First-principles data

Q: What does r2SCAN+rVV10 give for ordered Au2I2.5Br0.5 (space group P1, no. 1)?
A: The density is 7.39 g/cm³ and the cohesive energy is 2.38 eV/atom.

Q: What does r2SCAN+rVV10 give for ordered EuI1.5Br0.5 (space group Pmc21, no. 26)?
A: The volume is 34 Å³/atom.

Q: What does HSE06+D3 give for MnNbS3 (space group R32)?
A: The volume is 19 Å³/atom.

Task: estimate the r2SCAN result for HfCu2Si2 (space group I4/mmm).
Answer: density 8.57 g/cm³, energy above competing phases 16 meV/atom, cohesive energy 5.09 eV/atom and states at Fermi level 0.21 per eV per atom

Task: estimate the r2SCAN+rVV10 result for RbAuO (space group I4/mmm, no. 139).
Answer: shear modulus 14 GPa and Young's modulus 37 GPa

Task: estimate the r2SCAN+U result for SrCo2TeO6 (space group P-31c).
Answer: volume 14 Å³/atom

Task: estimate the r2SCAN result for La5CoSi2 (space group Fmmm, no. 69).
Answer: largest atomic moment 1.60 μB, magnetisation 0.00 T, size of the spin polarisation at Fermi level 0.0 % and lead of parallel spins over the best other order -38 meV per magnetic atom

Q: What does r2SCANh give for KNO (space group C2/m)?
A: The volume is 16 Å³/atom.

Task: estimate the r2SCAN+rVV10 result for CsAs4O6F (space group C2/m, no. 12).
Answer: net moment 0.0 μB/atom

Q: What does r2SCAN+rVV10 give for ThPtGe (space group P63/mmc, no. 194) (no spin)?
A: The energy of formation is -1.2 eV/atom.

Q: What does HSE06+D3 give for Cs3BeHBr4 (space group C2/m)?
A: The net moment is 0.0 μB/atom.

Q: What does the RPA on formation and cohesion (on PBEsol's orbitals) give for NaSnAs (space group P63mc, no. 186) (remark: from white Sn)?
A: The formation energy by the RPA is -0.40 eV per atom.

Task: estimate the r2SCAN+U result for LiNiFeO3 (space group C2).
Answer: density 5.24 g/cm³ and energy above competing phases 7 meV/atom

Q: What does r2SCAN+rVV10 give for K4HgP2 (space group R-3m)?
A: The net moment is 0.0 μB/atom.

Task: estimate the HSE06 result for Rb2Hf2O5 (space group C2/m, no. 12).
Answer: calculated least direct gap 5.13 eV, density 5.82 g/cm³ and energy above competing phases 43 meV/atom

Q: What does r2SCAN+D4 give for SiCl2 (space group C2/m)?
A: The energy of formation is -1.1 eV/atom.

Task: estimate the HSE06+D3 result for PdCl2 (space group Immm, no. 71).
Answer: energy of formation -0.6 eV/atom
When PdCl2 (phase not stated) is measured, the formation enthalpy is -180 kJ/mol (298 K).

Q: What does r2SCAN+rVV10 give for HfTi2N3Cl3 (space group Aea2)?
A: The density is 4.19 g/cm³, the energy above competing phases is 28 meV/atom and the cohesive energy is 5.83 eV/atom.

Task: estimate the r2SCAN result for tetragonal GeP.
Answer: net moment 0.0 μB/atom

Task: estimate the PBE result for MgS2O7 (space group C2/c).
Answer: volume 13 Å³/atom

Task: estimate the r2SCAN+rVV10 result for Ag5PTe4 (space group Cmc21, no. 36).
Answer: volume 26 Å³/atom

Q: What does HSE06 give for orthorhombic SnS (space group Pnma, no. 62)?
A: The calculated least direct gap is 1.17 eV.
Experimentally, it has a smallest direct gap of 1.28 eV (orthorhombic puckered-layer (Pmcn), 300 K, polarized reflection/transmission).

Task: estimate the r2SCAN result for CaBr2 (space group C2/c, no. 15).
Answer: energy of formation -2.3 eV/atom
As measured, CaBr2 (Pnnm) has a formation enthalpy of -2.359 eV/atom.

Q: What does r2SCAN+rVV10 give for NaCuFe2Se4 (space group I-4, no. 82)?
A: The volume is 23 Å³/atom.